Calculations on Si18C17As (R3m) with vdW-DF-cx yield a calculated widest gap near the Fermi level of 1.945 eV and a calculated gap between filled and empty levels of 0.000 eV.
Calculations on a neutral P antisite on the Ga site (site 1 of 2) in Ga2AlP3 (P3m1) (simulation box of 24 atoms) with DFT-PBE yield a calculated widest gap near the Fermi level of 0.309 eV and a calculated gap between filled and empty levels of 0.000 eV.
With DFT (LDA), we obtain for S on the P site in Al4PAs3 (Pmm2) ((001)-oriented, in-plane biaxial strain of -2.4%, 1 of 4 sites doped) a calculated widest gap near the Fermi level of 1.153 eV and a calculated gap between filled and empty levels of 0.000 eV.
With HSE06@PBE, we obtain for diamond cubic silicon (Fd-3m) a calculated widest gap near the Fermi level of 1.258 eV and a calculated gap between filled and empty levels of 1.258 eV. When it is measured, the band gap is 1.1 eV (diamond structure, 0 K).
With HSE06@PBE, we obtain for Ga on the Al site (site 1 of 4) in InAl2N3 (P3m1) (1 in every 12 substituted) a calculated widest gap near the Fermi level of 1.639 eV and a calculated gap between filled and empty levels of 1.639 eV.
Calculations on a neutral O interstitial defect in WMoSeTe3 (P3m1) (simulation box of 24 atoms) with PBE0@PBE yield a calculated widest gap near the Fermi level of 1.659 eV and a calculated gap between filled and empty levels of 1.659 eV.
Calculations on Si on the Ga site (site 1 of 2) in Ga2AlAs3 (P3m1) (1 in every 8 substituted) with hybrid DFT (HSE06) yield a calculated widest gap near the Fermi level of 1.191 eV and a calculated gap between filled and empty levels of 0.000 eV.
Calculations on Cd4Se3S (P-43m) with HSE06@PBE yield a calculated widest gap near the Fermi level of 1.364 eV and a calculated gap between filled and empty levels of 1.364 eV.
Calculations on the neutral Mg self-interstitial in Mg4TeSe3 (P-43m) (simulation box of 32 atoms) with DFT (r2SCAN) yield a calculated widest gap near the Fermi level of 1.725 eV and a calculated gap between filled and empty levels of 1.141 eV.
With HSE06@PBE, we obtain for SnSi5C6 (P3m1) a calculated widest gap near the Fermi level of 1.753 eV and a calculated gap between filled and empty levels of 1.753 eV.
With DFT-PBEsol, we obtain for Cd on the Ga site (site 1 of 3) in InGaN2 (Cm) (Cd doping level: 16.7%) a calculated widest gap near the Fermi level of 0.238 eV and a calculated gap between filled and empty levels of 0.000 eV. In experiments on In0.5Ga0.5N (alloy, wurtzite, P63mc), the band gap is 1.75 eV (film, 295 K, optical absorption).
With HSE06@PBE, we obtain for a neutral Al-on-Ga antisite (site 3 of 3) in Ga3AlO6 (Cm) (30-atom cell) a calculated widest gap near the Fermi level of 4.593 eV and a calculated gap between filled and empty levels of 4.593 eV. When Al0.5Ga1.5O3 (alloy, monoclinic beta, C2/m) is measured, the band gap is 5.15 eV (film, XPS energy loss onset).
Calculations on a neutral Mo antisite on the W site (site 1 of 3) in W3MoS8 (Pmm2) (simulation box of 24 atoms) with hybrid DFT (HSE06) yield a calculated widest gap near the Fermi level of 1.391 eV and a calculated gap between filled and empty levels of 1.391 eV. Experimentally, Mo0.25W0.75S2 (alloy, P63/mmc) has an optical gap of 1.9 eV (1 layer, reflectance contrast at room temperature).
Calculations on a neutral P vacancy in In2PAs (P-4m2) (32-atom cell) with DFT (LDA) yield a calculated widest gap near the Fermi level of 0.465 eV and a calculated gap between filled and empty levels of 0.000 eV.
Calculations on SnHf2SiO8 (Imm2) with hybrid DFT (HSE06) yield a calculated widest gap near the Fermi level of 4.277 eV and a calculated gap between filled and empty levels of 4.277 eV.
Calculations on boron phosphide (P-6m2) with DFT-PBE yield a calculated widest gap near the Fermi level of 0.622 eV and a calculated gap between filled and empty levels of 0.622 eV. Experimentally, BP (adamantine, F-43m) has a band gap of 2.0 eV (300 K).
With TPSS, we obtain for Sn substituting for Ga (4-fold site) in β-Ga2O3 (C2/m) (8.33% Sn) a calculated widest gap near the Fermi level of 1.708 eV and a calculated gap between filled and empty levels of 0.000 eV. Experiment gives undoped Ga2O3 (C2/m) a band gap of 4.9 eV (direct).
With PBE0, we obtain for a neutral Se vacancy in HfSSe (P-3m1) (24-atom cell) (remark: doubtful: the moment doesn't fit the electron count, so bands are partly filled on this k-mesh) a calculated widest gap near the Fermi level of 0.449 eV, a calculated gap between filled and empty levels of 0.000 eV, a net spin moment of the cell of 1.5 μB and a largest spin moment on one atom of 0.205 μB.
With DFT (LDA), we obtain for a neutral vacancy on the Se sublattice (site 1 of 3) in Ga4Se3S (P3m1) (simulation box of 32 atoms) (remark: doubtful) a calculated widest gap near the Fermi level of 0.355 eV.
Calculations on CZTS (I-4) with DFT-PBE (remark: doubtful) yield a calculated widest gap near the Fermi level of 0.393 eV.
Calculations on La3YO6 (Cm) with HSE06@PBE yield a calculated widest gap near the Fermi level of 5.718 eV and a calculated gap between filled and empty levels of 5.718 eV.
With LAK, we obtain for MgAl2S2Se2 (I4_1md) a calculated widest gap near the Fermi level of 2.497 eV and a calculated gap between filled and empty levels of 2.497 eV.
Calculations on N on the C site in 2H-silicon carbide (1 in every 18 substituted) with GFN1-xTB (tight binding) yield a calculated widest gap near the Fermi level of 2.582 eV and a calculated gap between filled and empty levels of 0.000 eV. Experiment gives undoped SiC (2H, P63mc) a band gap of 3.3 eV.
Calculations on a neutral vacancy on the N sublattice (site 7 of 8) in Al3B5N8 (Cm) (simulation box of 32 atoms) with DFT-PBEsol (remark: doubtful) yield a calculated widest gap near the Fermi level of 1.169 eV.